Ni7Pt4(01-3) surface (P-1, triclinic) / r²SCAN / E_ad (intact H2O, r2SCAN): -0.63 eV
As3SbTe6 (P2_1/m, monoclinic), interstitial Na (Na(i)) / a hydrogen-like model (on r2SCAN+rVV10's band mass) (remark: a hydrogen-like estimate) / E_C − E_D: 0.00 eV / depth ΔE of the deepest defect level from the closer of E_c and E_v: 0.00 eV
MoO6Rh2 (P4_2/mnm, tetragonal) / r2SCAN+rVV10 / net spin moment: 0.00 μB per atom
BaCaO6Ti2(010) surface (Amm2, orthorhombic) / r2SCAN+rVV10 / specific surface energy: 1.27 J/m2
HgCdTeSe (R3m), interstitial Zn / a hydrogen-like model (on r2SCAN+rVV10's band mass) (remark: a hydrogen-like estimate) / HSE06 donor charge transition level below the conduction band minimum: 0.00 eV / distance of the deepest charge transition level from the closer band edge, calculated with HSE06: 0.02 eV
Mn3Fe8Si5 (Pm-3m) / r²SCAN / highest magnetic moment on any atom: 2.88 μ_B / J_s: 0.00 T / magnitude of the spin polarization at the Fermi level: 0.00 % / ferromagnetic stabilization energy relative to the lowest competing magnetic order: -29 meV per magnetic atom
Th5GeSb4 (I4/m) / r2SCAN+rVV10 / volume per atom: 31.2 Å3/atom
A15 GeNb3 (Pm-3n, cubic) / r²SCAN / volume per atom: 17.0 Å3/atom; vs measured: volume 17.25 Å³/atom (diffraction)
Hf2O9Sr2Y2 (P-3c1, trigonal) / HSE / net spin moment: 0.00 μB per atom
C4GaV8 (C2/m, monoclinic), Ge in dilute solid solution / r²SCAN / enthalpy of dissolution per Ge atom: -0.63 eV / Ge dissolution enthalpy under solute-saturated conditions: 0.03 eV / Ge-induced volume change per dopant atom: -0.6 Å³
BeMg11O36Zn24 (Fmm2, orthorhombic) / r2SCANh / formation energy: -2.05 eV/atom
SrSb2 (P21/m) / r2SCAN+rVV10 / formation energy: -0.82 eV/atom
Cu2GeS3 (Imm2, orthorhombic) / HSE / calculated E_g: 0.75 eV; vs measured: Cu2GeS3 (Cc): band gap 1.59 eV (exciton photoluminescence)
BiGa2P (P-4m2, tetragonal) / r2SCAN+rVV10 / modulus of rigidity (G): 35 GPa / E: 89 GPa
LaY2Te4 (Cmcm) / r2SCAN+rVV10 / net spin moment: 0.00 μB per atom
argutite (GeO2) / LDA / calculated density: 6.33 g/cm^3 / energy relative to competing phases: -504 meV per atom; vs measured: density 6.24 g/cm³ (tetragonal)
AgMg4Sr(001) surface (Pmma, orthorhombic) / r²SCAN (remark: on (001), nearest to Sr) / ΔE‡_diss from H2(g) (r²SCAN): 0.079 eV / r2SCAN saddle-point energy for H2 dissociation: 0.08 eV
Ge3SSe2 (Pnma, orthorhombic), start: r²SCAN / GW (G0W0@r2SCAN) / calculated E_g: 1.70 eV
AgOPrSe (P4/nmm, tetragonal) / the study of doping limits (r2SCAN, against HSE06's band edges) / n-type doping limit below the conduction band minimum: 1.08 eV / p-type dopability limit above the valence band edge: -0.44 eV
CoTi2O5 (Cmcm), species: H2O / r2SCAN+U / energy released on H2O uptake: 0.64 eV per molecule / first-step gravimetric H2O capacity: 0.00 %
Ca7Tl3N2 (Cmmm) / r²SCAN / calculated density: 5.21 g/cm^3 / energy relative to competing phases: 7 meV per atom / cohesive energy (E_coh): 3.29 eV/atom / N(E_F): 0.42 per eV per atom
Ca2Ag3In5 (Cmc21) / r²SCAN / calculated density: 6.86 g/cm^3 / energy relative to competing phases: 29 meV per atom / cohesive energy (E_coh): 2.83 eV/atom / N(E_F): 0.36 per eV per atom
AgCu4Y (F-43m, cubic) / r²SCAN / modulus of rigidity (G): 42 GPa / E: 112 GPa
Nb4GaB (P4/mcc) / GGA-PBEsol / bulk elastic modulus: 202 GPa
O3VY(100) surface (Pnma, orthorhombic), on: anion / r2SCAN+U / ΔE_H* (anion site): 0.04 eV
MgNb2B6 (P6/mmm), dilute Cu solute / r²SCAN / enthalpy of dissolution per Cu atom: 1.47 eV / Cu dissolution enthalpy under solute-saturated conditions: 1.62 eV / Cu-induced volume change per dopant atom: -1.2 Å³ / heat of solution at saturation minus that from the element: 0.15 eV
Ca5CuO6 (C2/m, monoclinic) / r2SCAN+U / volume per atom: 13.1 Å3/atom
Ag4CuLa5(110) surface (P4/mmm, tetragonal) / r²SCAN / specific surface energy: 0.86 J/m2
Cd4Mg11SnTe16(001) surface (I-42m, tetragonal) / r²SCAN / specific surface energy: 0.56 J/m2
AlCuO4Si (I-4, tetragonal), no spin / r²SCAN / calculated density: 3.66 g/cm^3 / cohesive energy (E_coh): 5.82 eV/atom
chalcopyrite As2BeGe / r2SCAN+rVV10 / volume per atom: 19.6 Å3/atom
ordered GeTe0.5Se0.5 (Pm, monoclinic) / r2SCAN+rVV10 / bulk elastic modulus: 38 GPa; vs measured: GeTe0.5Se0.5 (alloy, R3m): bulk modulus 43 GPa (synchrotron powder XRD in a diamond anvil cell)